| Crystal | Space group | Functional | Remark | Energy of formation [eV per atom] | measured |
|---|---|---|---|---|---|
| LaYFe2O6 | P4/mmm, No. 123 | TPSS | doubtful: it includes the strain energy of another functional's geometry | -2.36 | - |
| Ni2CuAl2 | I4/mmm, No. 139 | GGA-PBE | doubtful: it includes the strain energy of another functional's geometry | -0.37 | - |
| MoSTe | R3m, No. 160 | r2SCAN+D3(BJ) | - | -0.63 | - |
| TiSi2C3 | P3m1, No. 156 | DFT-LDA | doubtful: it includes the strain energy of another functional's geometry | -0.17 | - |
| Ba2Si | Fm-3m, No. 225 | SevenNet-l3i5 (machine-learned potential) | - | -0.30 | Ba2Si (Pnma): formation enthalpy -107 kJ/mol (powder, Knudsen effusion vapour pressures) |
| TaNi3 | Pmmn, No. 59 | r²SCAN | - | -0.33 | - |
| K2FCl | P4/mmm, No. 123 | MS2 | doubtful: it includes the strain energy of another functional's geometry | -2.27 | - |
| Mg2TlAlI8 | Cmmm, No. 65 | GGA-PBEsol | - | -0.90 | - |